At the DFT (LDA) level, ZrNb$_2$C$_3$ in P-3m1 shows a volume per atom of 11.5 Å³ per atom.
At the SCAN level, HgZnSe$_2$ in P3m1 (remark: doubtful: it includes the strain energy of another functional's geometry) shows a formation energy of -0.46 eV atom⁻¹.
According to PET-OMAD-S (machine-learned potential), niningerite (MgS) (at 5 GPa) has a longitudinal sound velocity v$_l$ (polycrystalline) of 8.271 km/s, a speed of sound (shear waves, polycrystal) of 4.804 km/s and an elastic-constant Debye temperature T$_D$ of 624.7 K.
At the DFT-PBE level, B1 KBr shows a volume per atom of 37.6 Å³ per atom. Experimentally, it has a volume of 35.69 Å³/atom (diffraction).
At the SCAN level, wurtzite CdS in P6$_3$mc shows an electron effective mass m* of 0.15 m₀. When it is measured, the electron mass is 0.21 m_e (wurtzite, 300 K).
At the PET-OMAD-S (machine-learned potential) level, YGaN2 in P-4m2 (-3% biaxial strain in the (001) plane) shows a volume per atom of 14.1 Å³ per atom.
According to PET-OMAD-S (machine-learned potential), hexagonal ReB2 in P63/mmc has a formation energy of -0.46 eV atom⁻¹.
At the DFT-PBEsol level, InBN2 in P-4m2 (+1% biaxial strain in the (110) plane) shows a bulk modulus K of 211 GPa.
According to DFT-PBE, Rb$_2$BrF in P4/mmm has a volume per atom of 35.5 Å³ per atom.
At the DFT-PBEsol level, purple plague (AuAl$_2$) in Fm-3m shows a bulk modulus K of 115 GPa.
According to PBE+D3(BJ), BN in F-43m (-1.5% biaxial strain in the (001) plane) (remark: without LO-TO splitting) has an ω$_{max}$(Γ) of 1081 1/cm. In the lab, unstrained BN (F-43m) shows a highest zone-centre phonon of 1054 cm⁻¹.
At the DFT-PBEsol level, TiNbMo$_2$ in Fm-3m (remark: doubtful) shows a DOS near E$_F$ (about ±0.2 eV) of 1.091 states/eV per atom.
At the DFT-PBE level, cubic BAs (-3% biaxial strain in the (001) plane) shows a volume per atom of 13.3 Å³ per atom. As measured, unstrained BAs (F-43m) has a volume of 13.63 Å³/atom (diffraction).
According to DFT-PBEsol, GeSi$_3$ in P3m1 (-2% biaxial strain in the (0001) plane) has a Voigt–Reuss–Hill shear modulus of 60.23 GPa, a polycrystalline Young's modulus (Hill) of 150.5 GPa, an elastic stiffness c11 of 194.5 GPa, an elastic stiffness c12 of 61.97 GPa and an elastic stiffness c13 of 42.64 GPa.
At the revTPSS level, GaAlN$_2$ in P3m1 shows a directional harmonic mean hole mass ⟨1/m$_h$*⟩⁻¹ of 0.589 m₀.
At the DFT-PBEsol level, CdHgTe$_2$ in P3m1 (remark: without LO-TO splitting) shows an ω$_{max}$(Γ) of 143 1/cm.
At the DFT-PBE level, Ga$_2$AlAs$_3$ in I-4m2 (+0.75% uniaxial strain along [100]) shows an electron effective mass m* of 0.06 m₀.
According to DFT-PBEsol, Sc$_2$BiSb in P4/mmm (remark: doubtful: the k-mesh, or the interpolation on it, may be too coarse) has an orientation-averaged linear thermal expansion coefficient α$_L$(300 K) of 11.62 ppm/K and a heat-capacity-weighted average of the mode Grüneisen parameters at 300 K of 1.520.
According to DFT-PBEsol, SnSi$_3$ in Fmm2 (+0.5% biaxial strain in the (001) plane) (remark: doubtful: the gap is so narrow that the bands may be crossed or inverted) has a theoretical minimum direct energy gap of 0.245 eV.
At the DFT-PBE level, Al$_2$PAs in P3m1 (-2.4% biaxial strain in the (11-20) plane) shows an electron effective mass m* of 0.33 m₀.
At the vdW-DF-cx level, AuAgLi$_2$ in Fm-3m shows an elastic stiffness c44 of 42.07 GPa and an isotropic Poisson ratio (VRH) of 0.324.
According to PBE0@PBE, wurtzite ZnSe has a theoretical E$_{gap}$ of 3.15 eV. Experiment gives ZnSe (P63mc) a band gap of 2.8 eV (wurtzite, 0 K, direct).
At the DFT (r2SCAN) level, alpha-Ti shows a lowest zone-centre optic mode frequency (negative when imaginary) of 146.3 1/cm.
According to DFT-PBEsol, Mg$_3$CdO$_4$ in Pm-3m has a theoretical E$_{gap}$ of 1.06 eV.
According to hybrid DFT (HSE06), LiAlSi in F-43m (+1% biaxial strain in the (110) plane) has a theoretical minimum direct energy gap of 2.142 eV.
According to DFT-PBEsol, cubic K3Sb in Fm-3m (remark: doubtful) has a mean electronic dielectric constant ε$_∞$ of 7.295 and a long-wavelength refractive index n$_∞$ averaged over polarisation directions of 2.701.
At the DFT (r2SCAN) level, 3C-GaP shows an electron effective mass m* of 0.30 m₀. In experiments on it, the electron mass is 0.35 m_e (zincblende).
According to DFT (LDA), ZrTiSi in R3m has a DOS near E$_F$ (about ±0.2 eV) of 0.446 states/eV per atom and a mean carrier speed at the Fermi energy of 2.388 10⁵ m/s.
At the PET-OMAD-S (machine-learned potential) level, wurtzite CdTe in P6$_3$mc shows a volume per atom of 34.3 Å³ per atom. Experimentally, CdTe (F-43m) has a volume of 34.01 Å³/atom (diffraction).
According to PBE0@PBE, antifluorite Rb$_2$Te has a theoretical E$_{gap}$ of 3.39 eV. In experiments on Rb2Te (phase not stated), the band gap is 3.3 eV.
At the DFT-PBEsol level, SrZn5 in P6/mmm (on the lattice of LaZn5) shows an average nearest-neighbor distance of 2.688 Å and an average nearest-neighbor distance at the 18-coordinate Sr site of 3.302 Å.
According to DFT-PBEsol, 3R-CuGaO$_2$ has a bulk modulus K of 167 GPa. In the lab, CuGaO2 (R-3m) shows a bulk modulus of 202 GPa (delafossite, powder).